DFT results

1. TlCu2O4 (C2/c), start: HSE06: spin-polarised G0W0@HSE06 margin from the conduction edge up to the lowest empty d level by G0W0 from HSE06 0.13 eV
2. CsTl2O2F3 (R-3m, #166): DFT-HSE06 theoretical least direct gap 1.68 eV
3. NaBiTi2O6 (R-3): DFT-r2SCAN volume 13.8 Å³ per atom
4. Bi2OSe2 (Pnma, #62): DFT-r2SCAN magnetic moment 0.00 μB per atom
5. BaAl2Se2S2 (C2, #5): DFT-HSE06 volume 27.5 Å³ per atom
6. LiB (Pn-3m, #224): DFT-HSE06 theoretical band gap 1.51 eV
7. MgBeSe2 (Cmmm): DFT-HSE06 theoretical band gap 3.90 eV
8. Rb2In4O7 (P-31m, #162): DFT-r2SCAN density 6.05 g/cm³, energy above competing phases 13 meV/atom, cohesive energy 4.14 eV/atom; vs experiment: density 6.04 g/cm³ (directly measured density)
9. CaSO4 (P42nm): DFT-r2SCAN volume 16.1 Å³ per atom; vs experiment: CaSO4 (Cmcm): volume 12.63 Å³/atom (diffraction)
10. Cu2NiO4 (Pmma, #51): DFT-r2SCAN formation energy -0.76 eV per atom
11. TlAlF4 (P4/mmm, #123): DFT-r2SCAN volume 14.0 Å³ per atom; vs experiment: volume 13.87 Å³/atom (diffraction)
12. La3Cu4ThO12 (Im-3, #204): DFT-r2SCAN formation energy -2.32 eV per atom
13. NaPbBiCl6 (P-6, #174): r²SCAN+rVV10 theoretical band gap 3.37 eV
14. LiBO2 (P2/c, #13): r²SCAN+rVV10 shear modulus 35.4 GPa, Young's modulus 87.7 GPa
15. SrSb2 (P21/m, #11): DFT-r2SCAN density 5.61 g/cm³, energy above competing phases -6 meV/atom, cohesive energy 3.10 eV/atom, states at Fermi level 0.012 per eV per atom
16. KCu2I3 (Cmcm, #63): r²SCAN+rVV10 magnetic moment 0.00 μB per atom